First-principles data

With r2SCAN, we obtain for beta-Mg2Si (-1% (001) biaxial strain) (remark: without LO-TO splitting) a highest Γ-point phonon frequency of 295 cm^-1. Experiment gives unstrained Mg2Si (Fm-3m) a highest zone-centre phonon of 266.9 cm⁻¹ (300 K, infrared-active TO mode).

Calculations on AuGeAs (P3m1) with PBEsol (remark: without LO-TO splitting) yield a highest Γ-point phonon frequency of 153 cm^-1.

With PET-OMat-S (machine-learned potential), we obtain for Ti2NbSi2 (P4/mbm) (+3% uniaxial strain along [110]) (remark: without LO-TO splitting) a highest Γ-point phonon frequency of 452 cm^-1.

With r2SCAN, we obtain for ordered Cd0.6Zn0.4Se0.4Te0.6 (Imm2, No. 44) (+2% (010) biaxial strain) (remark: without LO-TO splitting) a highest Γ-point phonon frequency of 193 cm^-1.

Calculations on PtZnF6 (R-3, No. 148) with r2SCAN (remark: without LO-TO splitting) yield a highest Γ-point phonon frequency of 619 cm^-1.

With PET-OMat-S (machine-learned potential), we obtain for Zr5In3 (Cmmm, No. 65) (remark: without LO-TO splitting) a highest Γ-point phonon frequency of 184 cm^-1.

With SevenNet-0 (machine-learned potential), we obtain for Mg2YNbO6 (R3, No. 146) (remark: without LO-TO splitting) a highest Γ-point phonon frequency of 707 cm^-1.

Calculations on Ag2PbI4 (C2/m) with GFN1-xTB (tight binding) (remark: doubtful: it relaxed to a cell whose proportions differ from the given one's by over 8%; without LO-TO splitting) yield a highest Γ-point phonon frequency of 171 cm^-1.

With HSE06, we obtain for Ga3P2Sb (P-4m2) (remark: without LO-TO splitting) a highest Γ-point phonon frequency of 368 cm^-1. As measured, Ga3P2Sb (alloy, F-43m) has a highest zone-centre phonon of 335 cm⁻¹ (film, Raman scattering).

Calculations on YZrBi (I4/mmm, No. 139) with PBEsol (remark: without LO-TO splitting) yield a highest Γ-point phonon frequency of 205 cm^-1.

Calculations on ordered MgS0.25Se0.75 (Pm-3m, No. 221) (-1.6% uniaxial strain parallel to [110]) with PBEsol (remark: without LO-TO splitting) yield a highest Γ-point phonon frequency of 254 cm^-1.

With rVV10, we obtain for ScBr2I (C2/m, No. 12) (at the lattice parameters of TlBr2I) (remark: without LO-TO splitting) a highest Γ-point phonon frequency of 160 cm^-1.

With PET-OMat-S (machine-learned potential), we obtain for Mg2PbSiSb4 (I-4, No. 82) (remark: without LO-TO splitting) a highest Γ-point phonon frequency of 315 cm^-1.

With HSE12, we obtain for CV2 (P-3m1, No. 164) (+3% uniaxial strain parallel to [0001]) (remark: without LO-TO splitting) a highest Γ-point phonon frequency of 702 cm^-1.

With PBEsol, we obtain for Ba2HFI2 (P-4m2, No. 115) (+0.8% uniaxial strain parallel to [110]) (remark: without LO-TO splitting) a highest Γ-point phonon frequency of 758 cm^-1.

Calculations on MoPt2Ni (P4/mmm, No. 123) with r2SCAN (remark: doubtful: differences from other cells or methods may come from unequal k-meshes, smearings or other settings; without LO-TO splitting) yield a highest Γ-point phonon frequency of 245 cm^-1.

Calculations on open-framework Si (Si24) (+0.5% (010) biaxial strain) with HSE06 (remark: without LO-TO splitting) yield a highest Γ-point phonon frequency of 540 cm^-1. When unstrained Si (Fd-3m) is measured, the highest zone-centre phonon is 520 cm⁻¹ (Raman scattering).

With PBEsol, we obtain for HgGeSb2 (R-3m, No. 166) (at the lattice parameters of InGeSb2) (remark: without LO-TO splitting) a highest Γ-point phonon frequency of 130 cm^-1.

Calculations on Mg2Zn3Se3Te2 (R3m) with HSE06 (remark: without LO-TO splitting) yield a highest Γ-point phonon frequency of 318 cm^-1.

Calculations on LaYO3 (P3m1) with PBEsol (remark: without LO-TO splitting) yield a highest Γ-point phonon frequency of 492 cm^-1.

Calculations on ordered Sn0.25Ge1.75C (P3m1, No. 156) with PBEsol (remark: without LO-TO splitting) yield a highest Γ-point phonon frequency of 663 cm^-1.

With PET-MAD-S 1.6 (machine-learned potential), we obtain for MoP (P-6m2) (remark: without LO-TO splitting) a highest Γ-point phonon frequency of 368 cm^-1. In the lab, it shows a highest zone-centre phonon of 409 cm⁻¹ (single crystal, Raman at room temperature).

Calculations on BaSrInAsO6 (F-43m, No. 216) with PBEsol (remark: without LO-TO splitting) yield a highest Γ-point phonon frequency of 750 cm^-1.

With PBEsol, we obtain for BaFe2SbAs (I4mm, No. 107) (remark: without LO-TO splitting) a highest Γ-point phonon frequency of 310 cm^-1.